We ran r²SCAN+rVV10 on C$_{19}$H$_{12}$F$_{6}$O (space group Pc, no. 7) and found that its calculated E$_{g}$^dir is 2.31 eV. When SrMnPF (space group P4/nmm) is calculated with DFT-r2SCAN, the calculated E$_{g}$^dir is 1.34 eV. When AgMnSe$_{2}$O$_{8}$ (space group C2/m, no. 12) is calculated with DFT-HSE06, the calculated E$_{g}$^dir is 2.09 eV. When Li2CeVO4 (space group I-4m2) is calculated with DFT-HSE06, the calculated E$_{g}$^dir is 2.10 eV. We ran DFT-HSE06 on CuGdFrS$_{3}$ (space group Cmcm, no. 63) and found that its calculated E$_{g}$^dir is 0.83 eV. When ThAuLiTe$_{3}$ (space group Cmcm, no. 63) is calculated with DFT-HSE06, the calculated E$_{g}$^dir is 0.98 eV, the calculated fundamental gap including spin–orbit effects is 0.87 eV and the calculated lowest direct energy gap with spin–orbit effects is 0.87 eV. We ran r²SCAN+rVV10 on LuCs$_{3}$As$_{2}$S$_{8}$ (space group P-1, no. 2) and found that its calculated E$_{g}$^dir is 2.15 eV. When C18H15F4IrNO (space group P-1) is calculated with r²SCAN+rVV10, the calculated E$_{g}$^dir is 2.13 eV and the calculated fundamental gap including spin–orbit effects is 2.08 eV. We ran DFT-HSE06 on C8H18Cl3FeN2O6 (space group C2) and found that its calculated E$_{g}$^dir is 3.60 eV. We ran DFT-HSE06 on kagome-staircase V$_{2}$Ni$_{3}$O$_{8}$ and found that its calculated E$_{g}$^dir is 4.01 eV. In the lab, V2Ni3O8 (Cmce) shows a band gap of 2.35 eV (Kagome staircase, commensurate antiferromagnetic state, single crystal, 1.6 K, optical absorption). When Al$_{12}$Zn$_{4}$Ca$_{14}$O$_{35}$ (space group F23, no. 196) is calculated with DFT-HSE06, the calculated E$_{g}$^dir is 0.60 eV and the calculated fundamental gap including spin–orbit effects is 0.40 eV. When Ra2MgNpO6 (space group Fm-3m, No. 225) is calculated with DFT-HSE06, the calculated E$_{g}$^dir is 4.01 eV. We ran DFT-HSE06 on Ag$_{2}$BaSiO$_{4}$ (space group I-42m, no. 121) and found that its calculated E$_{g}$^dir is 3.19 eV and its calculated fundamental gap including spin–orbit effects is 2.06 eV. We ran DFT-HSE06 on Li2InPaBr8 (space group P2/m) and found that its calculated E$_{g}$^dir is 1.36 eV, its calculated fundamental gap including spin–orbit effects is 1.12 eV and its calculated lowest direct energy gap with spin–orbit effects is 1.16 eV. When PtTe2F (space group C2/m) is calculated with r²SCAN+rVV10, the calculated E$_{g}$^dir is 0.35 eV and the calculated fundamental gap including spin–orbit effects is 0.15 eV. When CsCaCrCl6 (space group P312) is calculated with DFT-HSE06, the calculated E$_{g}$^dir is 4.29 eV. When InKP$_{2}$S$_{7}$ (space group C2, no. 5) is calculated with GW (G0W0@r²SCAN), the calculated E$_{g}$^dir is 3.84 eV, the VBM quasiparticle weight Z is 0.76, the Z(CBM) is 0.79, the calculated fundamental gap including spin–orbit effects is 3.82 eV and the calculated lowest direct energy gap with spin–orbit effects is 3.84 eV. We ran DFT-HSE06 on SnK$_{5}$As$_{3}$ (space group P2$_{1}$/c, no. 14) and found that its calculated E$_{g}$^dir is 1.30 eV, its calculated fundamental gap including spin–orbit effects is 1.26 eV and its calculated lowest direct energy gap with spin–orbit effects is 1.26 eV. When NiFr$_{2}$O$_{2}$ (space group I4/mmm, no. 139) is calculated with DFT-HSE06, the calculated E$_{g}$^dir is 4.25 eV and the calculated fundamental gap including spin–orbit effects is 4.11 eV. When AcB$_{3}$H$_{12}$ (space group Fm-3c, no. 226) is calculated with DFT-HSE06, the calculated E$_{g}$^dir is 6.55 eV, the calculated fundamental gap including spin–orbit effects is 6.36 eV and the calculated lowest direct energy gap with spin–orbit effects is 6.36 eV. We ran DFT-HSE06 on CaGaIO6 (space group P-31c) and found that its calculated E$_{g}$^dir is 4.80 eV, its calculated fundamental gap including spin–orbit effects is 4.73 eV and its calculated lowest direct energy gap with spin–orbit effects is 4.80 eV. We ran DFT-HSE06 on C$_{18}$H$_{16}$N$_{6}$ (space group P2$_{1}$/c, no. 14) and found that its calculated E$_{g}$^dir is 4.15 eV and its calculated fundamental gap including spin–orbit effects is 4.05 eV. We ran DFT-HSE06 on TcUCr$_{2}$O$_{8}$ (space group Cmmm, no. 65) and found that its calculated E$_{g}$^dir is 1.55 eV. We ran DFT-HSE06 on H$_{3}$SI (space group R3m, no. 160) and found that its calculated E$_{g}$^dir is 4.79 eV, its calculated fundamental gap including spin–orbit effects is 4.42 eV and its calculated lowest direct energy gap with spin–orbit effects is 4.62 eV.